## CaIn2GeO6 (R3), R3 order with 60% unlike pairs
PBEsol results
formation energy: -1.93 eV atom⁻¹

## Zr2PdNi3Al2 (P3m1)
PET-OMat-S (machine-learned potential) results
C44: 51.59 GPa
polycrystalline Poisson's ratio ν (Hill average): 0.327
polycrystalline longitudinal sound velocity: 5.591 km/s
transverse wave speed cT in a polycrystalline solid: 2.837 km/s
Debye temperature (elastic): 380.9 K

## Ti3TaTl2C2 (P3m1), 4.5 GPa
HSE06 results
density of states within about 0.2 eV of the Fermi energy: 0.246 states/eV per atom

## Y2IrPd3 (R-3m), 8 GPa
HISS results
mean atomic volume: 17.5 Å³ per atom

## pyrochlore Ca2Ta2O7, +1% uniaxial strain parallel to [110]
PET-OMAD-S (machine-learned potential) results
mean atomic volume: 12.9 Å³ per atom
experimental value: unstrained Ca2Ta2O7 (Fd-3m): volume = 12.67 Å³/atom (diffraction)

## Ni3ZnO7 (R-3), under biaxial strain of +1% in the (0001) plane
DD-RSH-CAM results
computed direct band gap: 2.972 eV

## V5In (Cmmm)
HSE06 results
density of states within about 0.2 eV of the Fermi energy: 0.503 states/eV per atom
Hill-averaged shear modulus GH: 87.44 GPa
VRH Young's modulus: 225.2 GPa
polycrystalline Poisson's ratio ν (Hill average): 0.288
polycrystalline longitudinal sound velocity: 6.406 km/s
transverse wave speed cT in a polycrystalline solid: 3.497 km/s

## C2H6Hg2O6S2 (C2/c), 4.5 GPa
MACE-MPA-0+D3(BJ) (machine-learned potential) results
remark: without LO-TO splitting
highest-frequency Γ mode without LO–TO splitting: 3123 cm^-1

## FeAl6Ge2 (P-62m)
MACE-MPA-0 (machine-learned potential) results
Hill-averaged shear modulus GH: 23.45 GPa
VRH Young's modulus: 64.39 GPa
C11: 119.6 GPa
C12: 77.88 GPa
C13: 65.50 GPa
C33: 106.9 GPa

## NiPd2Fe (P4/mmm), +2% biaxial strain in the (001) plane
PBEsol results
strain component in the direction normal to (001): -2.536 %

## CuGa2Te4 (P-42m)
HSE06 results
density of states within about 0.2 eV of the Fermi energy: 0.378 states/eV per atom

## Co2AgCu (Cm)
r2SCAN results
density of states within about 0.4 eV of the Fermi energy: 0.598 states/eV per atom
spin polarization around the Fermi energy: -52.49 %
highest spin moment of any atom: 1.947 μB
energy difference ΔE with respect to the P4mm ordered configuration: 7.357 meV/atom